Crystal & Symmetry & Case & experiment & Method & Cell volume per atom [A^3/atom] \\
\hline
BiScO3 & P3m1 & - & BiScO3 (C2): volume = 13.73 Å³/atom (diffraction) & SevenNet-l3i5+D3(BJ) (machine-learned potential) & 13 \\
wurtzite mercury selenide & - & - & HgSe (F-43m): volume = 27.98 Å³/atom (diffraction) & r²SCAN & 30 \\
Li2PbNAs & P4/mmm & -0.5% biaxial strain in the (001) plane & - & GGA-PBE & 16 \\
B2 indium monotelluride & - & - & InTe (Fm-3m): volume = 29.22 Å³/atom (diffraction) & LDA & 27 \\
manganese phosphorus trisulfide & C2/m, #12 & - & - & LDA & 19 \\
AlB2-type ThAl2 & - & +2.4% uniaxial strain along [0001] & unstrained ThAl2 (P6/mmm): volume = 23.13 Å³/atom (diffraction) & GGA-PBEsol & 23 \\
indium gallium aluminum nitride (In2Ga3AlN6) & P3m1, #156 & - & - & PBE+D3(BJ) & 13 \\
hafnium germanate & Cmmm, #65 & - & HfGeO4 (I41/a): volume = 10.34 Å³/atom (diffraction) & GGA-PBE & 11 \\
calcium magnesium antimonide (CaMg2Sb2) & P-3m1, #164 & +1.5% biaxial strain in the (0001) plane & unstrained CaMg2Sb2 (P-3m1): volume = 28.51 Å³/atom (diffraction) & PET-OMAD-S+D3(BJ) (machine-learned potential) & 27 \\
Ga3P2Sb & P3m1, #156 & - & - & revPBE+D3(BJ) & 23 \\
Pb3GeO4 & Cm & - & - & rev-vdW-DF2 & 18 \\
Sr2HfTiO6 & P4/mmm & +1.5% uniaxial strain along [110] & - & PET-MAD-S 1.6 (machine-learned potential) & 13 \\
AgInPCl & P3m1, #156 & +4.5% biaxial strain in the (10-10) plane & - & revPBE & 30 \\
In2TeS & Fmmm, #69 & - & - & r²SCAN & 30 \\
Cu2TeSe & P-6m2, #187 & -3% biaxial strain in the (0001) plane & - & RPBE+D3 & 19 \\
CsInO2 & P63/mmc & - & - & GGA-PBEsol & 17 \\
33R-SiC & R3m & -3% uniaxial strain along [11-20] & unstrained SiC (P3m1): volume = 10.33 Å³/atom (diffraction) & MEAM (force field) & 10 \\
cobalt nickel silicide (CoNiSi4) & R-3m, #166 & - & - & LDA & 12 \\
bcc chromium & - & - & volume = 11.99 Å³/atom (diffraction) & AM05 & 11 \\
demicheleite-(Br) (bismuth sulfobromide) & Pnma, #62 & +1.5% uniaxial strain along [010] & unstrained BiSBr (Pnma): volume = 26.00 Å³/atom (diffraction) & PBE+D3(BJ) & 27 \\
dititanium carbide & Fd-3m, #227 & +1.5% biaxial strain in the (001) plane & - & GFN1-xTB (tight binding) & 13 \\
NaAsTe2 & P4/mbm, #127 & at 1.5 GPa & - & GGA-PBEsol & 25 \\
CoNi3Ge2Si2 & Pm, #6 & +0.5% uniaxial strain along [001] & - & r²SCAN & 12 \\
cubic CsPbCl3 & Pm-3m & - & volume = 35.22 Å³/atom (diffraction) & PET-OMAD-S+D3(BJ) (machine-learned potential) & 34 \\